Calculated properties

HSE03 predicts that L10 iron platinum (P4/mmm) has a magnetic moment per atom of 1.80 Bohr magnetons per atom. In experiments on it, the net moment is 1.7 μB/atom.
DFT (r2SCAN) gives Np2Rh2Sn (P4/mbm) (uniaxial ε_[001] = +3%, ε_⊥ = 0) a magnetic moment per atom of 1.46 Bohr magnetons per atom.
BEEF-vdW gives Mo3Fe2 (P4/mmm) a magnetic moment per atom of 0.77 Bohr magnetons per atom.
rev-vdW-DF2 gives CrMn2I6 (C2/m) (under biaxial strain of +1% in the (001) plane, other dimensions fixed) a magnetic moment per atom of 1.55 Bohr magnetons per atom.
vdW-DF-C09 predicts that paramontroseite vanadium dioxide (+2% strain applied along the [001] axis) has a magnetic moment per atom of 0.33 Bohr magnetons per atom.
vdW-DF-cx predicts that FePt2Ni (Pmmm) has a magnetic moment per atom of 1.04 Bohr magnetons per atom.
r²SCAN+SOC gives EuMgAl3 (I-4m2) a magnetic moment per atom of 1.40 Bohr magnetons per atom.
hybrid DFT (HSE06) predicts that D03-ordered triiron aluminide ((111) plane strained biaxially by +1%) has a magnetic moment per atom of 1.99 Bohr magnetons per atom. Measurements on unstrained Fe3Al (Fm-3m) find a saturation moment per atom of 1.3 μB.